Calculated properties

crystal & symmetry & case & experimental value & method & remark & result \\
\hline
Gd2MnFeSi2 & P-4m2, #115 & - & - & DFT (PBEsol) & - & ρ_calc 7.551 g/cm³; mean nearest-neighbor separation 2.542 Å; lattice constant a 3.973 Å; lattice parameter c 6.708 Å; mean bond length between the Gd site and its 8 nearest neighbours 2.937 Å \\
Ag & Fm-3m & - & - & PW91 & doubtful & electronic DOS in a window of about ±0.2 eV centered on the Fermi energy 0.274 states/eV per atom \\
beta-Sn3N4 & P63/m, #176 & - & Sn3N4 (γ, spinel, Fd-3m): bulk modulus 149 GPa (equation of state) & DFT-LDA & - & bulk modulus 130 GPa \\
Mg6ZnO7 & R-3m, #166 & +2.4% biaxial strain in the (0001) plane & - & DFT-LDA & - & calculated band gap 3.2 eV \\
TaNb3As2Sb2 & Cm, #8 & - & - & DFT (PBE) & - & V/N 20 Å³/atom \\
Al2ScN3 & P3m1, #156 & +3% uniaxial strain along [1-100] & - & DFT (PBEsol) & without LO-TO splitting & maximum zone-center phonon frequency (no LO-TO splitting) 791 cm-1 \\
LaRhSi3 & I4mm, #107 & - & - & optB88-vdW & - & V/N 18 Å³/atom \\
WMoS2Se2 & Pm, #6 & +4.5% uniaxial strain along [100], other dimensions held & WMoS2Se2 (alloy, P63/mmc): optical gap 1.74 eV (nanostructure, UV-Vis absorbance) & GFN1-xTB (tight binding) & - & calculated smallest valence-to-conduction band gap at the same k-point 1.406 eV \\
Zr3CN & R3m, #160 & - & - & PET-OMAD-S (machine-learned potential) & - & bulk modulus 154 GPa \\
InS & P63mc & - & - & DFT (PBE) & doubtful: it includes the strain energy of another functional's geometry & energy per atom referenced to the Pnnm structure 210.9 meV/atom \\
Mn3Co3Ga2N2 & Pmmm, #47 & -3% biaxial strain in the (100) plane, other dimensions held & - & DFT (PBEsol) & - & mean nearest-neighbor separation 1.952 Å; shortest Co–neighbor distance in the first coordination shell 1.781 Å; d_max from Co to its first coordination shell 1.803 Å \\
Li2CaMn3O8 & R-3m, #166 & - & - & DFT (PBE) & - & frequency of the lowest Γ-point optical mode (negative values denote imaginary frequencies) 98.66 cm-1 \\